Computed values

Mn1 O4 Ti1 in Pmn21, no. 31 | HSE06 (remark: not the ground state) | largest spin moment on one atom: 2.654 μB
In1 Na1 Se2 in R-3m, no. 166, uniaxial strain ε = +2.4% along [1-100] | PET-OMat-S+D3(BJ) (machine-learned potential) | lowest optical phonon at the zone centre (negative if imaginary): 91.49 cm⁻¹
Mo2 Rh3 in P-3m1, no. 164, P = 5 GPa | PBEsol | change in volume: -1.726 %
Ba1 C2 Mg1 O6 in R-3c, no. 167 | PBEsol | calculated smallest direct gap: 4.458 eV
ZrWAlC in P-3m1, P3m1 order with 0% unlike pairs | PBE | density of states within about 0.4 eV of the Fermi level: 0.378 states/eV per atom
silicon dioxide in Ima2, no. 46 | PBE+D3 (remark: doubtful: it relaxed to a cell whose proportions differ from the given one's by over 8%) | calculated smallest direct gap: 6.279 eV [observed: SiO2 (P42/mnm): optical gap 8.75 eV (single crystal, 290 K, optical absorption threshold)]
bismuth selenoiodide in Pnma, no. 62 | PBE | volume: 34 Å³ per atom [observed: volume 32.34 Å³/atom (293 K, diffraction)]
zinc-blende SiSn, uniaxial strain ε = +2% along [111] | GFN1-xTB (tight binding) | lowest optical phonon at the zone centre (negative if imaginary): 354.8 cm⁻¹
Ruddlesden–Popper Sr3Ti2O7 in I4/mmm, no. 139, uniaxial strain ε = -2.4% along [110] | PBE | calculated band gap: 1.9 eV [observed: unstrained Sr3Ti2O7 (I4/mmm): band gap 3.44 eV (powder, 295 K, diffuse reflectance)]
ScGaN2 in P4/mmm | PBEsol | volume: 10 Å³ per atom
corundum-type In2O3 in R-3c | r2SCAN | calculated smallest direct gap: 1.836 eV [observed: In2O3 (cubic bixbyite, Ia-3): band gap 2.9 eV]
Ag1 Bi1 Br1 P1 in Pm, no. 6, P = 1.5 GPa | PET-MAD-S 1.6 (machine-learned potential) | volume: 24 Å³ per atom